Simulation summary

LAK predicts that magnesium monosulfide (MgS) [P6₃mc] has a theoretical electronic band gap of 4.57 eV. PBE predicts that CuGaSSe [Cc] (-1.2% biaxial strain in the (100) plane) has a V/N of 20.7 A^3/atom. PBE predicts that a sheet of WVS₄ (+1.5% biaxial strain in its plane) has a work function of 5.89 eV. r2SCAN predicts that Al₂PAs [P3m1] has a lowest optical phonon frequency at Γ (imaginary shown as negative) of 50.83 cm-1, a direction-averaged optical dielectric constant of 7.792 and a static refractive index n(0) averaged over directions of 2.791. RPBE predicts that a sheet of Bi₂BrICl₄ (+1.5% biaxial strain in its plane) (remark: doubtful) has an EA of 4.37 eV. PBE gives anti-Ruddlesden-Popper Sr4P2O [I4/mmm] a formation energy from the elements of -1.55 eV per atom. PW91 gives cubic perovskite CaSnO3 [Pm-3m] a V/N of 13.4 A^3/atom. Experimentally, CaSnO3 (Pm-3m) has a volume of 10.97 Å³/atom (diffraction). PET-MAD-S 1.6 (machine-learned potential) predicts that Ru3Ga4 [C2/m] has a V/N of 16.3 A^3/atom. PBE gives BaPbTi₂O₆ [Amm2] (remark: without LO-TO splitting) a maximum zone-center phonon frequency (no LO-TO splitting) of 654 cm-1. PBEsol gives ZrTi₃Si₄ [Pm] a V/N of 15.3 A^3/atom. r2SCAN+D3(BJ) gives Sc₈Se₃Te [P3m1] a V/N of 23.1 A^3/atom. rSCAN gives nickel (Ni) [Cmcm] a net magnetic moment μ of 0.71 μB/atom. Experiment gives Ni (fcc, Fm-3m) a saturation moment per atom of 0.6 μB.